Simulation summary

## TaW3S8 (Pmm2), -3% biaxial strain in the (010) plane, other dimensions held
r2SCAN+D3(BJ) results
avg. NN distance rNN: 2.394 Å
minimum distance from S to its nearest neighbors: 2.392 Å
longest S–X distance (X = first-shell neighbor): 2.425 Å

## Ba2TiSnO6 (Fm-3m), at 8 GPa
PET-OMAD-S (machine-learned potential) results
atomic volume: 12.7 Å^3/atom

## diamond (C), shear strain of +1.8% between the [110] and [001] directions
GW (G₀W₀@PBE) results
calculated Eg: 5.44 eV
experiment: unstrained C (diamond, Fd-3m): band gap = 5.4 eV (298 K)

## VBO3 (R-3c), cell parameters taken from AlBO3
DFT (PBE) results
S-wave velocity of the polycrystalline material: 4.998 km/s
Debye temperature derived from elastic moduli: 829.2 K

## hexagonal close-packed Ru, at 2 GPa
PET-OMAD-S (machine-learned potential) results
atomic volume: 13.2 Å^3/atom
experiment: Ru (P63/mmc) at ambient pressure: volume = 13.57 Å³/atom (diffraction)

## TiSnS4 (I-4), +1.5% strain applied along the [001] axis
DFT-LDA results
avg. transverse strain εT: -0.720 %

## Pb3P2As4Cl4 (P3m1), at 2 GPa
rSCAN results
calculated Eg: 0.00 eV

## breithauptite (NiSb), +2% strain applied along the [0001] axis
r2SCAN meta-GGA results
atomic volume: 17.3 Å^3/atom
experiment: unstrained NiSb (P63/mmc): volume = 17.28 Å³/atom (diffraction)

## BaCo2As2 (I4/mmm), +4.5% (001) biaxial strain, out-of-plane dimension fixed
DFT (PBE) results
electronic density of states near the Fermi level (within about 0.2 eV): 0.674 states/eV per atom
spin polarization near the Fermi level: 30.53 %
maximum local spin moment: 0.547 Bohr magnetons

## K5CsS6 (Amm2)
DFT (PBEsol) results
remark: doubtful
directionally averaged hole effective mass (harmonic mean): 2.710 m_e

## rock-salt InN (Fm-3m)
revTPSS results
remark: doubtful
electronic density of states near the Fermi level (within about 0.2 eV): 0.012 states/eV per atom

## ordered Si0.5Ge0.25Sn0.25 (P3m1)
GFN1-xTB (tight binding) results
atomic volume: 24.8 Å^3/atom

## ZrGeSi2O8 (C2/m), +2.4% (001) biaxial strain, out-of-plane dimension fixed
rigid-ion Morse (force field) results
elastic strain energy: 21.64 meV/atom
half-trace of the in-plane stress tensor (compression negative): 14.13 GPa

## MgCu2SnTe4 (I-4), -1% strain applied along the [001] axis
MACE-MPA-0+D3(BJ) (machine-learned potential) results
atomic volume: 29.4 Å^3/atom

## rock-salt ZnO (Fm-3m)
PET-OMat-S (machine-learned potential) results
atomic volume: 10.2 Å^3/atom
experiment: ZnO (P63mc): volume = 11.90 Å³/atom (293 K, diffraction)

## TiPtAl2 (Pmc2_1)
PET-OMat-S (machine-learned potential) results
remark: without LO-TO splitting
maximum zone-center phonon frequency (no LO-TO splitting): 353 cm-1